Benchmark for SbCl5 (P21/c)

Volume. Calculations give 26.98 Å³/atom with rVV10, 24.79 Å³/atom with LDA, 26.93 Å³/atom with r²SCAN+rVV10, 30.02 Å³/atom with HSE06+D3, 27.75 Å³/atom with r²SCAN+D4, 27.4 Å³/atom with r²SCAN+D3(BJ) and 27.18 Å³/atom with PET-MAD-S 1.6+D3(BJ) (machine-learned potential). Experiment gives 27.27 Å³/atom (diffraction).